Calculated properties

As measured, Si3N4 (Fd-3m) has a = 7.738 Å (spinel-type high-pressure modification). Within revTPSS, gamma-Si3N4 is found to have an a-axis lattice constant of 7.754 Å. Measurements on Ga2Se3 (Cc) find a = 6.66 Å (diffraction structure determination, on the paper's own axes). β-Ga2Se3 (space group Cc) was studied in hybrid DFT (HSE06), where its a-axis lattice constant equals 6.743 Å, its b-axis lattice constant equals 11.884 Å, its cell length c equals 6.703 Å and its β angle equals 108.60 deg. In the lab, PrFe4P12 (Im-3) shows a = 7.815 Å (filled skutterudite). Within rev-vdW-DF2, filled skutterudite PrFe4P12 is found to have an a-axis lattice constant of 7.806 Å. In experiments on Ru (P63/mmc), a = 2.704, c = 4.282 Å (hcp, 298 K). Within r2SCAN0, hcp Ru is found to have an a-axis lattice constant of 2.676 Å and a cell length c of 4.210 Å. In experiments on TmFeO3 (Pnma), a = 5.576, b = 7.584, c = 5.251 Å (diffraction, on the paper's own axes). Within r2SCAN+D4, orthorhombic TmFeO3 is found to have an a-axis lattice constant of 5.550 Å, a b-axis lattice constant of 7.526 Å and a cell length c of 5.178 Å. In experiments on TiB (Pnma), a = 6.14, c = 4.57 Å (polycrystal, Debye-Scherrer X-ray powder diffraction, on the paper's own axes). Within DFT (LDA), TiB (space group Pnma) is found to have an a-axis lattice constant of 6.007 Å, a b-axis lattice constant of 3.008 Å and a cell length c of 4.492 Å. Measurements on Al (Fm-3m) find a = 4.049 Å (fcc). Within vdW-DF3-opt2, Al (space group Fm-3m) is found to have an a-axis lattice constant of 4.033 Å. In the lab, TiO2 (P42/mnm) shows a = 4.594 Å (rutile). rutile TiO2 (space group P4_2/mnm) was studied in revTPSS, where its a-axis lattice constant equals 4.618 Å and its cell length c equals 2.960 Å. Measurements on Tl3AsS4 (Pnma) find a = 8.894, b = 10.855, c = 9.079 Å (diffraction, on the paper's own axes). Within optB88-vdW, Tl3AsS4 (space group Pnma) is found to have an a-axis lattice constant of 8.990 Å, a b-axis lattice constant of 10.921 Å and a cell length c of 9.199 Å. When PbFeO(BO3) (Pnma) is measured, a = 6.984, b = 5.974, c = 8.345 Å (diffraction, on the paper's own axes). Within PBE0, PbFeO(BO3) (space group Pnma) is found to have an a-axis lattice constant of 7.284 Å, a b-axis lattice constant of 5.994 Å and a cell length c of 8.216 Å. When Ge3N4 (Fd-3m) is measured, a = 8.213 Å (γ, spinel). Within DFT-PBE, gamma-Ge3N4 (space group Fd-3m) is found to have an a-axis lattice constant of 8.313 Å. Within B3LYP, Ca10Ge16B6O51 (space group Pba2) is found to have an a-axis lattice constant of 15.265 Å, a b-axis lattice constant of 26.641 Å and a cell length c of 4.762 Å. As measured, TmAs (Fm-3m) has a = 5.711 Å (diffraction). rocksalt TmAs (space group Fm-3m) was studied in DFT-PBEsol, where its a-axis lattice constant equals 5.657 Å. Measurements on YN (Fm-3m) find a = 4.877 Å (NaCl type, 296 K). Within DFT-PBE, rocksalt YN is found to have an a-axis lattice constant of 4.906 Å. As measured, LiCa3OsO6 (R-3c) has a = 9.274, c = 10.78 Å (290 K, diffraction). Within r2SCAN0, LiCa3OsO6 (space group R-3c) is found to have an a-axis lattice constant of 9.219 Å and a cell length c of 10.687 Å. In the lab, EuVO4 (I41/amd) shows a = 7.241, c = 6.368 Å (zircon, 300 K, powder XRD). zircon-type EuVO4 was studied in DFT (LDA), where its a-axis lattice constant equals 7.145 Å and its cell length c equals 6.261 Å.